Simulation summary

We ran r²SCAN on U4Ir4TlIn (P4/m) ((001) in-plane biaxial strain of +2.25%, no out-of-plane cell relaxation) and found that its net magnetic moment is 0.81 μB per atom.
When Ta2Co3NiSi4 (C222) is calculated with r²SCAN, the net magnetic moment is 0.08 μB per atom.
When V2OH2F2 (C2/c) (+3.6% shear, axes [010] and [001]) is calculated with r2SCAN+rVV10, the net magnetic moment is 0.57 μB per atom.
When UIrPb2 (Immm) is calculated with r²SCAN (remark: doubtful: it relaxed to a cell whose proportions differ from the given one's by over 8%), the net magnetic moment is 0.70 μB per atom.
When CoNiZnO4 (Imma) (under an applied pressure of 10 GPa) is calculated with r²SCAN, the net magnetic moment is 0.14 μB per atom.
When CrPt2Al (P4/mmm) (in the CrPt2Ga lattice) is calculated with LDA, the net magnetic moment is 0.00 μB per atom.
When CsVSb (P4/nmm) is calculated with HSE06, the net magnetic moment is 0.00 μB per atom.
We ran r²SCAN on BaVCl6 (R-3) (spins up-up-down) and found that its net magnetic moment is 0.04 μB per atom.
When UAuC2 (P4/nmm) is calculated with rVV10, the net magnetic moment is 0.37 μB per atom.
When CsNpCuS3 (Cmcm) (ε = +3% along [010], all other strain components zero) is calculated with PBEsol, the net magnetic moment is 0.50 μB per atom.
We ran LAK on RhCo2Ir2Al5 (P4/mmm) and found that its net magnetic moment is 0.08 μB per atom.
We ran rev-vdW-DF2 on Ta4FeIr3 (I4/mmm) (in the Hf4FeIr3 lattice) and found that its net magnetic moment is 0.25 μB per atom.
When RbNaMoF6 (P312) is calculated with vdW-DF2, the net magnetic moment is 0.22 μB per atom.
When Cr4ZnGa (P4/nmm) is calculated with r²SCAN (remark: not the ground state; doubtful), the net magnetic moment is 0.05 μB per atom.
When Mg3MnO4 (Pmmm) (+1.6% biaxial strain in the (010) plane, other dimensions held) is calculated with LDA, the net magnetic moment is 0.00 μB per atom.
We ran PBEsol on MnZn3Te4 (R3m) (120° spiral magnetic order) and found that its net magnetic moment is 0.00 μB per atom.
When Y2CoPt3Si4 (P-4m2) is calculated with r2SCAN+rVV10, the net magnetic moment is 0.10 μB per atom.
We ran WC on LiOsCl6 (R-3) and found that its net magnetic moment is 0.36 μB per atom.
We ran PBEsol on TaNb2Cr2N5 (Imm2) (under an applied pressure of 15 GPa) and found that its net magnetic moment is 0.43 μB per atom.
When HgIrF6 (R-3) is calculated with PBEsol+SOC (remark: doubtful: the run may have ended in a false, metastable or unconverged electronic or spin state), the net magnetic moment is 0.00 μB per atom.
When FeCoPt2Ni2 (P-6m2) (at 6 GPa) is calculated with PBEsol, the net magnetic moment is 1.13 μB per atom.
We ran optB86b-vdW+U on hexagonal U3O8 (Amm2 starting geometry) and found that its net magnetic moment is 0.18 μB per atom.
We ran LDA on MoAu5 (P2/m) and found that its net magnetic moment is 0.00 μB per atom.
When Co2Pd2Ni3 (Cm) (+3% shear, axes [010] and [100]) is calculated with HSE06, the net magnetic moment is 1.03 μB per atom.
We ran PBEsol on Fe5Ir (Cmmm) (under an applied pressure of 2.5 GPa) and found that its net magnetic moment is 2.13 μB per atom.
We ran HSE06+D3(BJ) on VPtS2Se2 (Pm) and found that its net magnetic moment is 0.20 μB per atom.
We ran r²SCAN on Zr6FeZn5 (Immm) and found that its net magnetic moment is 0.02 μB per atom.
When Na3Mn2AsO6 (C2/m) (in the Na3Mn2SbO6 lattice) is calculated with r²SCAN, the net magnetic moment is 0.00 μB per atom.
When Heusler Co2MnGa (Fm-3m) is calculated with LDA, the net magnetic moment is 1.02 μB per atom. In the lab, it shows a saturation moment per atom of 0.975 μB (L2_1 full Heusler, single crystal, 50 K, vibrating sample magnetometry).
When CrNiSi (Pnma) (↑↓↑↓ spin order) is calculated with PBEsol, the net magnetic moment is 0.00 μB per atom.
When Y2MnZn4Ga3 (P-4m2) is calculated with PBEsol, the net magnetic moment is 0.36 μB per atom.
When Ni2Cu7 (Immm) (on the lattice of Ag2Cu7) is calculated with PBEsol, the net magnetic moment is 0.09 μB per atom.